Calculated properties

| Formula | Symmetry | System | Method | Result | observed |
|---|---|---|---|---|---|
| cubic WO₃ (tungsten trioxide) | Pm3̄m | -1% [110] uniaxial strain | GW (G0W0@PBE) | theoretical band-gap energy 1.0 eV | WO3 (P21/c): band gap 2.7 eV (n-type) |
| trigonal ordered WS₀.₇₅Se₁.₂₅ | P3m1 | +1.5% [0001] uniaxial strain | DFT (LDA) | reciprocal of the direction-averaged inverse hole effective mass 0.743 m_0 | - |
| monoclinic SiO₂ (silica) | C2/c | -1.5% [100] uniaxial strain | DFT-PBEsol | theoretical minimum direct energy gap 5.617 eV | unstrained SiO2 (P42/mnm): optical gap 8.75 eV (single crystal, 290 K, optical absorption threshold) |
| trigonal Ga₅AlP₄As₂ | P3m1 | +0.8% [112̄0] uniaxial strain | DFT-PBEsol | reciprocal of the direction-averaged inverse hole effective mass 0.184 m_0; strain energy E_s 0.475 meV/atom; axial stress under uniaxial loading (tensile positive) 0.890 GPa | - |
| trigonal Hf₃AuZn₂ | P3̄m1 | - | SevenNet-l3i5 (machine-learned potential) | second-order elastic constant C11 180.4 GPa; second-order elastic constant C12 107.8 GPa; second-order elastic constant C13 85.86 GPa; second-order elastic constant C33 190.7 GPa; second-order elastic constant C44 17.53 GPa | - |
| MoSe₂ (molybdenum diselenide) | - | 2D form, in-plane strain: +1.5%, biaxial | DFT-PBEsol | E_vac − E_F 5.2 eV | - |
| Ga7CCl12 | R-3 | - | PET-MAD-S 1.6 (machine-learned potential) | second-order elastic constant C44 12.17 GPa | - |
| triclinic Y₅Al₃O₁₂ | P1̄ | - | MACE-MPA-0 (machine-learned potential) | isotropic shear modulus μ (Hill approximation) 84.71 GPa; Young's modulus E in the Hill approximation 217.6 GPa | - |